Computed values

orthorhombic Pd3Cs2Se4 (Fmmm)
functional: DFT (r2SCAN)
volume per atom: 29.6 A^3/atom

pyrochlore V2Y2O7
functional: DFT (r2SCAN)
volume per atom: 11.3 A^3/atom

Ba2AgPb2AsTe3 (P-6m2)
functional: r2SCAN+rVV10
volume per atom: 33.9 A^3/atom

tetragonal cesium tetrafluoroaluminate (CsAlF4) (I4_1/a)
functional: DFT (r2SCAN)
volume per atom: 19.8 A^3/atom
measured: CsAlF4 (P-62m): volume 16.12 Å³/atom (diffraction)

orthorhombic AgK2P (Cmcm)
functional: r2SCAN+rVV10
volume per atom: 27.4 A^3/atom
measured: volume 28.14 Å³/atom (diffraction)

monoclinic AsSeS (C2)
functional: r2SCAN+D4
volume per atom: 25.6 A^3/atom

orthorhombic Al2ScLuO6 (Pmc2_1)
functional: DFT (r2SCAN)
volume per atom: 9.6 A^3/atom

tetragonal NiBi2O6 (P4_2/mnm)
functional: r2SCAN+U
volume per atom: 12.6 A^3/atom

orthorhombic CuNiSb2 (Pmma)
functional: DFT (r2SCAN)
volume per atom: 18.2 A^3/atom
measured: CuNiSb2 (P-3m1): volume 18.26 Å³/atom (diffraction)

triclinic AuBi5Ag6Cs12Cl36 (P-1)
functional: HSEsol
volume per atom: 30.4 A^3/atom

triclinic Mo6RhY11Ba18O54 (P-1)
functional: DFT (r2SCAN)
volume per atom: 15.2 A^3/atom

orthorhombic Zn2NH2F3 (Pmmn)
functional: hybrid DFT (HSE06)
volume per atom: 11.7 A^3/atom